MoI3 (molybdenum triiodide) (space group P21/m); r²SCAN+U+rVV10; distance between nearest iodine atoms: 2.69 angstrom; Mo–I nearest-neighbor distance: 2.80 angstrom
TiNiRuAl (space group F-43m); r2SCAN meta-GGA; average volume per atom: 13.3 Å^3/atom
TiRhAu4 (space group Cm); r2SCAN meta-GGA; ΔHf: -0.24 eV per atom
Li2BaMg2Ge2 (space group R-3m); r2SCAN meta-GGA; D(EF): 0.054 per eV per atom
LaPd6Au6 (space group Immm); r2SCAN meta-GGA; mean interband ε″ (800–2500 nm): 39
V5W4Pd (space group P4/mmm); r2SCAN meta-GGA; V 3d PDOS at EF (states/eV/V atom): 0.92; W 5d PDOS at EF (states/eV/W atom): 0.44; Pd 4d PDOS at EF (states/eV/Pd atom): 0.44
TiVC (space group I-42d); r2SCAN meta-GGA; average Bader volume of Ti: 10.9 Å³; average Bader volume of V: 11.9 Å³; average Bader volume of C: 13.1 Å³
La3AuZn3 (space group Imm2); r2SCAN meta-GGA; perceptual lightness L*: 84; redness (a*): -1; CIE 1976 b* coordinate: 8; chroma (C*ab): 8
KCuAm2S4 (space group Cmcm); r2SCAN meta-GGA; ΔHf: -1.67 eV per atom
Ti6NbGa5 (space group Immm); r2SCAN meta-GGA; volume magnetization μ0M: 0.094 T; spin polarization at the Fermi level: 33 %
ScTa6C3S6 (space group C2/m); r2SCAN meta-GGA; elastic modulus c46: -2.5 GPa
ZrAuZnSn (space group Pmmm); r2SCAN meta-GGA; number of electrons in occupied 4d states per Zr atom: 3.5; DOS-weighted average of E − EF over occupied Zr 4d states: -2.29 eV; number of electrons in occupied 5d states per Au atom: 9.6; DOS-weighted average of E − EF over occupied Au 5d states: -5.00 eV; number of electrons in occupied 3d states per Zn atom: 10; DOS-weighted average of E − EF over occupied Zn 3d states: -7.55 eV
AcP2O6Cl (space group C2/c); r²SCAN + spin-orbit coupling; spin-splitting energy ΔE (VB): 0.00 meV; spin-splitting coefficient αVB: 0.00 eV Å; spin-orbit-induced spin splitting in the conduction band: 0.00 meV; spin-splitting coefficient α for conduction electrons: 0.00 eV Å
KMn5Br12 (space group C2/m); r²SCAN+U+rVV10; Mn–Br nearest-neighbor distance: 2.64 angstrom; K–Br nearest-neighbor distance: 3.12 angstrom
SrScAsO (space group Pmc21); r2SCAN meta-GGA; electron effective mass along the c axis: 0.72 m0; electron effective mass me* along the a direction: 2.7 m0; effective electron mass in the b direction: 3.5 m0
SrCdInGa2 (space group I-4m2); r2SCAN meta-GGA; perceptual lightness L*: 82; redness (a*): -4; CIE 1976 b* coordinate: 2; chroma (C*ab): 4
C4H12N10O8 (space group P-1); r²SCAN+rVV10; average volume per atom: 9.0 Å^3/atom; vs measured: volume = 9.45 Å³/atom (173 K, diffraction)
TiRhZn (space group P-3m1); r2SCAN meta-GGA; perceptual lightness L*: 76; redness (a*): 3; CIE 1976 b* coordinate: 3; chroma (C*ab): 4
La2MgAg4In3 (space group P-4m2); r2SCAN meta-GGA; average volume per atom: 24.4 Å^3/atom
Sc12Ni6In (space group Im-3); r2SCAN meta-GGA; volume magnetization μ0M: 0.071 T; spin polarization at the Fermi level: -21 %
La2In8Sn (space group P4/mmm); r2SCAN meta-GGA; imaginary dielectric function ε2 (interband only) at 0.5 eV: 119; imaginary dielectric function ε2 (interband only) at 0.75 eV: 73; imaginary dielectric function ε2 (interband only) at 1 eV: 54; imaginary dielectric function ε2 (interband only) at 1.25 eV: 48; imaginary dielectric function ε2 (interband only) at 1.5 eV: 35; imaginary dielectric function ε2 (interband only) at 2 eV: 23
Y4Pd3 (space group R-3m); r2SCAN meta-GGA; hyperbolic window width: 0.00 eV; mean interband ε″ (800–2500 nm): 37
Pr3Si2S8Cl (space group C2/c); r2SCAN meta-GGA; density of states effective mass for electrons: 2.8 m0; effective DOS Nc (T = 300 K): 1.2e+20 per cm³; gap to the next-higher conduction band: 0.00 eV; hole effective mass: 2.5 m0; hole density-of-states effective mass: 6.7 m0; effective density of states in the valence band at 300 K: 4.3e+20 per cm³
NaTlSnF6 (space group P312); r2SCAN meta-GGA; Bader partial charge averaged over Na sites: 0.91 e; Bader partial charge averaged over Tl sites: 0.94 e; Bader partial charge averaged over Sn sites: 2.82 e; Bader partial charge averaged over F sites: -0.78 e